Computed values

When NaPO₃ (space group P-1) is calculated with r²SCAN, the volume is 12.7 Å³/atom. Experiment gives NaPO3 (P21/c) a volume of 13.00 Å³/atom (diffraction). When Ba₁₉Ga₉N₉ (space group C2/m) is calculated with r2SCAN+rVV10, the volume is 28.3 Å³/atom. We ran r²SCAN on rock-salt SnTe and found that its volume is 32.4 Å³/atom. Measurements on SnTe (Fm-3m) find a volume of 31.55 Å³/atom (diffraction). We ran HSE06 on PbNb₂O₆ (space group C2/c) and found that its volume is 13.2 Å³/atom. In experiments on PbNb2O6 (R3m), the volume is 13.62 Å³/atom (diffraction). We ran r²SCAN on Na2Y2(PO4)2(SO4) (space group Cc) and found that its volume is 14.6 Å³/atom. When Pd₅AuTe (space group P4/mmm) is calculated with r²SCAN, the volume is 17.2 Å³/atom. When SmTiNi (space group P4/nmm) is calculated with r²SCAN, the volume is 19.7 Å³/atom. When Mg11Cd4BeTe16 (space group I-42m) is calculated with HSEsol, the volume is 32.5 Å³/atom. We ran r²SCAN on Zr₂NiCu (space group P2₁/m) and found that its volume is 17.0 Å³/atom. When CuHg₂AlS₄ (space group I-42m) is calculated with HSE06, the volume is 22.1 Å³/atom. We ran PBEsol on GaSbO4 (space group Cmmm) and found that its volume is 10.9 Å³/atom. When BiCu₆Se₆ (space group Pnma) is calculated with r²SCAN, the volume is 20.0 Å³/atom. As measured, it has a volume of 20.06 Å³/atom (diffraction). We ran r²SCAN on pyrite-type SiAs₂ (space group Pa-3) and found that its volume is 18.5 Å³/atom. In experiments on it, the volume is 18.21 Å³/atom (diffraction). When La₂Ru (space group R-3m) (spin-restricted) is calculated with r²SCAN, the volume is 31.2 Å³/atom. When Ag₂CdSiTe₄ (space group I-4) is calculated with HSE06+D3, the volume is 30.0 Å³/atom. We ran r2SCANh on Be₂Sn₂As₃P (space group C2) and found that its volume is 21.5 Å³/atom.